DFT results

crystal  space group  system  experimental value  functional  result
high-temperature hexagonal CsCuCl3  P63/mmc  at 1 GPa  CsCuCl3 (P6122) at ambient pressure: volume = 26.94 Å³/atom (diffraction)  PBE  mean atomic volume 26.6 Å³ per atom
BiAlSb2  P-4m2  -  -  PBEsol  heat of formation 0.17 eV/atom
In5GaP5Sb  P3m1  -  -  PET-MAD-S 1.6 (machine-learned potential)  min. optical phonon freq. at Γ (imag. as negative) 28.58 cm-1
Ge$_2$Ga$_2$Te$_5$  P$\bar{3}$m1  -  -  rev-vdW-DF2  mean atomic volume 27.3 Å³ per atom
Pb$_2$BiTaO$_6$  P4/mmm  -  -  revPBE  DOS near E$_F$ (about ±0.2 eV) 0.156 states/eV per atom
Au$_4$Cu$_2$Pd$_3$Sb$_3$  P3m1  -  -  MACE-MPA-0 (machine-learned potential)  mean atomic volume 21.1 Å³ per atom
ZrSe2  P42/nmc  -  -  SevenNet-0 (machine-learned potential)  mean atomic volume 23.9 Å³ per atom
rocksalt KCl  Fm$\bar{3}$m  -  electron mass = 0.922 m_e (polaron mass, low temperature, cyclotron resonance)  r2SCAN  conduction-band effective mass 0.44 m_0